Cs2NaAlCl6 in Fm-3m, Ag substituting for Na, 1 in 4 | hybrid DFT (HSE06) | theoretical largest gap near E<sub>F</sub>: 4.883 eV | theoretical gap between the highest occupied and lowest unoccupied levels: 4.883 eV
Si3Ge5 in P-43m | GFN1-xTB (tight binding) | arithmetic mean of the Voigt and Reuss shear moduli: 37.61 GPa | polycrystalline Young's modulus (Hill): 96.47 GPa | ΔH<sub>mix</sub> from the Fd-3m end members Ge and Si: -46.25 meV atom⁻¹ | isotropic Poisson ratio (VRH): 0.282 | empirical-model Hv: 5.679 GPa | isotropic aggregate V<sub>P</sub>: 5.595 km/s
BaNa<sub>2</sub>S<sub>2</sub> in P-3m1, (11-20) slab, film thickness 9.1 Å | HSE06@PBE | electron affinity χ: 1.71 eV
spinel Ge<sub>3</sub>N<sub>4</sub>, neutral V<sub>Ge</sub> defect (4-fold site), cell size N<sub>atoms</sub> = 28 | HSE06@PBE | theoretical largest gap near E<sub>F</sub>: 1.426 eV | theoretical gap between the highest occupied and lowest unoccupied levels: 1.171 eV
sinoite (Si<sub>2</sub>N<sub>2</sub>O), (010) slab, film thickness 11.0 Å | HSEsol | ionization potential (IP): 7.58 eV
ordered In<sub>0.5</sub>Ga<sub>0.5</sub>N in Cm, (010) slab, film thickness 5.0 Å | r2SCAN+D3(BJ)-ATM | theoretical smallest valence-to-conduction band gap at the same k-point: 0.931 eV; vs expt.: In0.5Ga0.5N (alloy, wurtzite, P63mc): band gap 1.75 eV (film, 295 K, optical absorption)
CaCd<sub>2</sub>P<sub>2</sub> in P-3m1, (11-20) slab, film thickness 6.5 Å | DFT (r2SCAN) | theoretical smallest valence-to-conduction band gap at the same k-point: 0.788 eV; vs expt.: bulk CaCd2P2 (P-3m1): band gap 1.58 eV (powder, photoluminescence)
AlNbO<sub>4</sub> in Cmmm, (010) slab, film thickness 13.2 Å | DFT (r2SCAN) | ionization potential (IP): 7.42 eV
AlGaTeSe in P3m1 | PBE+D3(BJ) | average volume per atom: 27.3 Å3/atom
Sr2HfTiO6 in Fm-3m | DFT-PBE | average volume per atom: 13.2 Å3/atom
Pt<sub>2</sub>S<sub>2</sub>SeTe in P3m1, sheet, number of layers: 1 | DFT-PBE (remark: doubtful) | electron affinity χ: 5.45 eV
ordered Cd<sub>0.75</sub>Zn<sub>0.25</sub>S in P-43m, neutral V<sub>Cd</sub> defect, relative to the pure elements, supercell of 32 atoms | DFT-PBE | formation energy E<sub>f</sub>: 3.91 eV